cubic vanadium nickel silicide (VNiSi) (space group #216)
functional: PBEsol
elastic constant C12: 141.4 GPa
elastic constant C44: 92.72 GPa
largest spin moment on one atom: 0.741 μB
Drude plasma energy (mean over directions): 2.921 eV
resistivity times mean free path, ρλ (mean over directions): 9.937 10⁻¹⁶ Ω m²
Poisson's ratio (Hill average): 0.310

alpha-iron
functional: PBEsol
elastic constant C12: 174.9 GPa
elastic constant C44: 124.7 GPa
largest spin moment on one atom: 2.102 μB
experimental value: C12 = 140 GPa (α, 298 K), C44 = 117.8 GPa (single crystal, 300 K), ordered moment = 2.2 μB (for Fe, polarized neutron diffraction)